DFT results

* tetragonal In3Ir2Ag (space group P4/mmm): RPA@r2SCAN formation energy -0.10 eV/atom
* AgCu2SbTe4 (space group I-42m), at 2 GPa: r2SCAN density of states within about 0.2 eV of the Fermi level 0.143 states/eV per atom
* rhombohedral KSbTe2 (space group R-3m): PET-OMAD-S+D3(BJ) (machine-learned potential) lowest optical phonon at the zone centre (negative if imaginary) 77.50 cm⁻¹
* rhombohedral LuAgSSe (space group R-3m), biaxially strained by -1.5% in the (11-20) plane: r2SCAN+D3(BJ) energy relative to the unstrained cell 2.050 meV/atom, mean in-plane stress, positive in tension -0.998 GPa
* tetragonal Rb2SF4Cl2 (space group I4/m): PBEsol+D3(BJ) (remark: doubtful: it includes the strain energy of another functional's geometry) formation energy -1.88 eV/atom
* hexagonal LiS (space group P-6m2): LDA density of states within about 0.2 eV of the Fermi level 0.235 states/eV per atom, mean Fermi velocity 3.653 10⁵ m/s
* cubic inverse perovskite Ca3GeO, pressurized to 4 GPa: SOGGA11 (remark: without LO-TO splitting) highest zone-center phonon frequency 344 cm-1
* rhombohedral Cd4BeS4Se (space group R3m): HSE06 (remark: without LO-TO splitting) highest zone-center phonon frequency 622 cm-1
* tetragonal Na2Ag2Br3I (space group P4/mmm): PBEsol (remark: doubtful: the cell and its end members may not have kept one structure) energy of mixing from Na4Br3I and Ag4Br3I in the Pm-3m structure 26.48 meV/atom
* tetragonal Cr3WSb8 (space group P422), biaxially strained by -3.6% in the (110) plane: r2SCAN density of states within about 0.4 eV of the Fermi level 0.505 states/eV per atom, spin polarisation near the Fermi level 23.66 %, largest spin moment on one atom 3.680 μB, energy relative to the unstrained cell 27.89 meV/atom, mean in-plane stress, positive in tension -6.005 GPa
* LiNO3 (space group R32): vdW-DF-cx lowest optical phonon at the zone centre (negative if imaginary) 105.3 cm⁻¹
* BaRh2GaAs (space group I4mm), +1% biaxial strain in the (100) plane: PBEsol calculated band gap 0.00 eV
* zinc-blende BeTe, -2.25% uniaxial strain parallel to [110]: r2SCAN (remark: without LO-TO splitting) highest zone-center phonon frequency 472 cm-1; vs measured: BeTe (F-43m): highest zone-centre phonon = 461 cm⁻¹ (film, Raman scattering)
* monoclinic RbTlHgS2 (space group P2/c): PET-OMAD-S (machine-learned potential) volume 32.8 Å³/atom
* tetragonal WTaNbRu3 (space group P4mm): PBEsol bulk modulus 259 GPa
* tetragonal Lu3O4Br (space group P4/mmm), using the La3O4Br cell parameters: r2SCAN (remark: without LO-TO splitting) highest zone-center phonon frequency 497 cm-1
* cubic Ti6PdAu (space group Pm-3): EAM (force field) bulk modulus 110 GPa
* rhombohedral BaIrZnIn (space group R3m): r2SCAN formation energy -0.36 eV/atom
* hexagonal MoAlB4 (space group P6/mmm): HSE06 elastic constant C33 455.2 GPa, elastic constant C44 74.60 GPa, Poisson's ratio (Hill average) 0.266, longitudinal speed of sound in a polycrystal 8.941 km/s, transverse speed of sound in a polycrystal 5.049 km/s, elastic Debye temperature 818.1 K
* orthorhombic GaAl5P3Sb3 (space group Pmm2): r2SCAN bulk modulus 70 GPa
* tetragonal In3BN2P2 (space group P-4m2): PBEsol volume 16.6 Å³/atom
* wurtzite BeO (space group P63mc): r2SCAN bulk modulus 221 GPa; vs measured: bulk modulus = 212 GPa (wurtzite, K' fixed at 4)
* orthorhombic Al5P2As2Sb (space group Imm2), pressurized to 2 GPa: PET-OMAD-S (machine-learned potential) volume 22.4 Å³/atom
* trigonal TiNbNi2Zn2 (space group P-3m1), +1% uniaxial strain parallel to [1-100]: rMS-RPBEl density of states within about 0.2 eV of the Fermi level 0.433 states/eV per atom